Computed values

formula	symmetry	case	experiment	functional	remark	result
HfTe<sub>2</sub>	P-3m1, no. 164	-	-	PBE+D3(BJ)	-	lowest q = 0 optical phonon frequency ν<sub>opt</sub> (minus sign if imaginary) 102.6 1/cm
YIn2N3	C2/c	-4.5% biaxial strain in the (001) plane, other dimensions held	-	PBEsol	doubtful	directionally averaged hole effective mass (harmonic mean) 0.656 m_e
ZrNBr	-	two-dimensional (2D) nanosheet, -1% in-plane biaxial strain	-	RPBE	-	directionally averaged hole effective mass (harmonic mean) 2.177 m_e; energy relative to the unstrained structure 2.763 meV/atom; avg. in-plane σ<sub>2D</sub> (tension > 0) -2.104 N/m
Be<sub>3</sub>InPSb<sub>2</sub>	P-6m2, no. 187	-	-	MACE-MPA-0 (machine-learned potential)	-	lowest q = 0 optical phonon frequency ν<sub>opt</sub> (minus sign if imaginary) -259.0 1/cm
2H-MoTe<sub>2</sub>	-	biaxially strained by +2% in the (0001) plane, cell otherwise fixed	-	rev-vdW-DF2	-	lowest q = 0 optical phonon frequency ν<sub>opt</sub> (minus sign if imaginary) 23.50 1/cm
NbMo<sub>3</sub>	Cmmm, no. 65	-	-	PBEsol	without LO-TO splitting	highest phonon wavenumber at q = 0 (without LO–TO splitting) 263 1/cm
LaYPt<sub>4</sub>Si<sub>4</sub>	P4mm, no. 99	-	-	PBE	-	calculated E<sub>g</sub> 0.0 eV
wurtzite GaSb	P63mc	-	GaSb (F-43m): formation enthalpy = -41.9 kJ/mol, or -0.217 eV per atom	PBE	-	formation energy -0.2 eV/atom
Bi<sub>2</sub>Sb<sub>2</sub>Se<sub>3</sub>STe<sub>2</sub>	R3m, no. 160	-	-	LDA	-	volume per atom 28 Å^3/atom
SnYSbTe<sub>4</sub>	-	two-dimensional (2D) nanosheet	-	revTPSS	doubtful	IP 6.0 eV
L21 Co<sub>2</sub>MnSb	-	-	-	PBEsol	-	net magnetization 1.5 μB per atom
ThGe<sub>2</sub>	I4<sub>1</sub>/amd, no. 141	-	-	PBEsol	-	density of states within about 0.2 eV of the Fermi energy 0.578 states/eV per atom